| Formula | Space group | Case | Functional | Remark | E$_{vac}$ − E$_{CBM}$ [eV] | expt. |
|---|---|---|---|---|---|---|
| PtSSn | P2$_1$3 | (001)-oriented surface, 6.1 Å film | DFT-HSE06 | - | 4.4 | - |
| low quartz (O$_2$Si) | - | (0001)-oriented surface, 9.1 Å film | PW91 | - | 4.8 | O2Si (amorphous): electron affinity 0.9 eV (298 K) |
| Cd$_2$Te$_3$Zn | Imm2 | (010)-oriented surface, 13.5 Å film | DFT-PBEsol | - | 3.9 | - |
| MgZnO2 | P-6m2 | (11-20) surface, 3.5 Å film | DFT-PBE | - | 3.4 | - |
| Al$_2$NP | - | 2D sheet | revTPSS | - | 3.5 | - |
| AlAs$_3$GaIn | P3m1 | (11-20)-oriented surface, 8.3 Å film | PBE+D3(BJ) | - | 3.9 | - |
| AgAuCd$_2$Sb$_2$ | R3m | (11-20)-oriented surface, 4.7 Å film | DFT-PBE | - | 3.6 | - |
| GeP | C2/m | 2D sheet, 2 layers | DFT-HSE06 | doubtful: the k-mesh, or the interpolation on it, may be too coarse | 4.1 | - |
| beta-Ge3N4 | P63/m | (0001) surface, 4.7 Å film | DFT-PBE | - | 5.8 | - |
| ordered In$_{0.75}$Ga$_{0.25}$Te$_{0.5}$Se$_{0.5}$ | C2 | (100)-oriented surface, 8.2 Å film | DFT-PBEsol | - | 4.5 | - |
| ordered Ge$_{0.75}$Sn$_{0.25}$ | P3m1 | (11-20)-oriented surface, 6.2 Å film, hydrogen-capped | DFT-r2SCAN | - | 3.1 | - |
| O$_2$Ti(B) | C2/m | (100)-oriented surface, 11.6 Å film | PBE+U | - | 4.3 | TiO2 (rutile, P42/mnm): electron affinity 4 eV (single crystal, vacuum-reduced n-type, derived using Au work function 4.9 eV, Au Schottky barrier height) |
| CHf | P6$_3$mc | (10-10)-oriented surface, 9.8 Å film | DFT-PBEsol | - | 3.4 | - |
| zinc-blende CSn | - | (110)-oriented surface, 7.1 Å film, hydrogen-capped | DFT-PBE | - | 2.3 | - |
| CaHfO2F2 | R3m | (11-20) surface, 3.7 Å film | HSE06@PBE | - | 1.2 | - |
| AlN$_3$Sc$_2$ | Immm | (001)-oriented surface, 13.9 Å film | DFT-PBE | - | 2.7 | - |
| Ge$_2$SeSnTe$_2$ | P3m1 | (11-20)-oriented surface, 4.1 Å film | DFT-HSE06 | - | 3.8 | - |
| ordered AlP$_{0.5}$As$_{0.5}$ | Cm | (010)-oriented surface, 17.9 Å film | DFT-PBE | - | 4.4 | - |
| ZnTe | - | (10-10) film, about 11 Å thick, with Se for the outermost Te | DFT-PBE | - | 4.1 | - |
| ILi | - | (001)-cut slab, about 15 Å thick, with Ag for the outermost Li | DFT-PBE | - | 4.0 | - |
| GeSiO4 | Cmmm | (010) surface, 9.2 Å film | DFT-PBEsol | - | 5.6 | - |
| HfPt$_2$SSe$_5$ | Cm | 2D sheet, 1 layer | vdW-DF-C09 | doubtful | 4.9 | - |
| Al$_2$O$_3$ | - | (0001)-cut slab, about 9 Å thick | HSE06@PBE | - | 1.4 | - |
| ordered Cd$_{0.4}$Zn$_{0.6}$S | R3m | (11-20)-oriented surface, 7.8 Å film | DFT-PBEsol | - | 4.0 | - |
| SSn | Pnma | (010)-oriented surface, 8.1 Å film | SCAN | - | 4.0 | SSn (Pnma): electron affinity 3.65 eV (single crystal, 300 K, XPS and IPES) |
| Sn2S3Se | C2/m | sheet, 1 layer | r2SCAN+D3(BJ) | - | 5.2 | - |
| wurtzite AsGa | P6$_3$mc | (10-10)-oriented surface, 13.9 Å film | DFT-PBE | - | 4.0 | AsGa (F-43m): electron affinity 4.1 eV |
| 1T-PtS$_2$ | - | 2D sheet, 2 layers | HSE06@PBE | - | 4.6 | - |
| ordered Sn$_{0.5}$Ge$_{0.5}$Bi$_2$Te$_4$ | C2/m | 2D sheet, 1 layer | vdW-DF-C09 | - | 4.3 | - |
| MoSe$_2$ | - | neutral antisite molybdenum on the selenium sublattice in a sheet, under -1% of biaxial strain in its plane, 36-atom cell | HSE06@PBE | doubtful | 3.8 | - |
| orthorhombic GeS | - | 2D sheet, 1 layer | rev-vdW-DF2 | - | 3.5 | GeS (Pnma): electron affinity 4.11 eV (photoemission ionisation energy minus band gap) |
| double perovskite LiO$_6$ReSr$_2$ | I4/m | (100)-oriented surface, 5.5 Å film | DFT-PBEsol | - | 4.0 | - |